Simulation summary

monoclinic Rb₂LuScS₄ [No. 10]
functional: MACE-MPA-0 (machine-learned potential)
arithmetic mean of the Voigt and Reuss shear moduli: 27.58 GPa
Hill-averaged Young's modulus: 68.49 GPa
ν_VRH: 0.242
longitudinal sound velocity vl (polycrystalline): 4.388 km s⁻¹
vt (polycrystal): 2.561 km s⁻¹
Debye temperature (elastic): 286.9 K

hexagonal BaCd₂ [No. 191]
functional: r2SCAN
remark: doubtful: it relaxed to a cell whose proportions differ from the given one's by over 8%
elastic constant C13: 19.76 GPa
elastic constant C33: 25.07 GPa
elastic constant C44: 7.76 GPa
ν_VRH: 0.344
longitudinal sound velocity vl (polycrystalline): 2.571 km s⁻¹
vt (polycrystal): 1.253 km s⁻¹

monoclinic Li₂Mg₂TlGaO₆ [No. 5], +0.75% biaxial strain in the (001) plane
functional: r2SCAN
maximum distance from Li to its first-shell neighbors: 2.349 Å
relative change in the (001) interplanar spacing: -0.339 %

rutile germanium(IV) oxide [No. 136], +3% shear strain between [001] and [110]
functional: SevenNet-l3i5+D3(BJ) (machine-learned potential)
total energy per atom referenced to zero strain: 3.674 meV atom⁻¹
tangential stress: 4.108 GPa

cubic InB₃N₄ [No. 215]
functional: PBEsol
remark: without LO-TO splitting
ω_max(Γ): 994 cm^-1

cubic ZnHfPtPd [No. 216]
functional: r2SCAN
ρ_calc: 14.04 g/cc
mean nearest-neighbour (NN) spacing: 2.756 Å
lattice parameter a: 6.365 Å
⟨d⟩ from the Zn site to its 8 NNs: 2.756 Å

Ba2InPO6 [Fm-3m], +2.25% biaxial strain in the (001) plane, other dimensions held
functional: PBEsol
remark: doubtful: the gap is so narrow that the bands may be crossed or inverted
calculated VBM–CBM gap: 0.12 eV

Zn3Sn [R-3m]
functional: PET-OMat-S (machine-learned potential)
remark: without LO-TO splitting
ω_max(Γ): 177 cm^-1

triclinic Na₂InYIBr₅ [No. 1]
functional: mBEEF
remark: doubtful
effective mass of electrons: 1.46 mₑ

monoclinic KRbLaYTe₄ [No. 10]
functional: vdW-DF-cx
hole effective mass mh* harmonically averaged over directions: 0.398 mₑ
ΔE_mix vs. P2/m Rb₂LaYTe₄ and P2/m K₂LaYTe₄: 7.115 meV atom⁻¹

tetragonal MgZn₂O₃ [No. 119], at 2 GPa
functional: HSE06
calculated direct band gap: 3.081 eV
experiment: MgZn2O3 (alloy, P63mc): band gap 3.99 eV (film, optical transmission)

tetragonal sodium sulfhydrate [No. 87], -1.2% biaxial strain in the (001) plane
functional: PBE0
calculated direct band gap: 4.707 eV

tetragonal Ge₃Si₂C [No. 119], +1% biaxial strain in the (001) plane, other dimensions held
functional: r2SCAN
mean nearest-neighbour (NN) spacing: 2.255 Å
shortest bond length from C to its first coordination sphere: 2.155 Å
maximum distance from C to its first-shell neighbors: 2.155 Å

2H-tungsten(IV) selenide, +1.5% shear strain between [11-20] and [0001]
functional: DD-r2SCANH
calculated VBM–CBM gap: 1.47 eV
experiment: WSe2 (P63/mmc): band gap 1.2 eV (n-type)

rhombohedral InGa₂Zn [No. 166]
functional: PET-MAD-S 1.6 (machine-learned potential)
incompressibility: 52 GPa

monoclinic Pd₅Sn [No. 12], -1.5% biaxial strain in the (010) plane
functional: HSE06
calculated VBM–CBM gap: 0.00 eV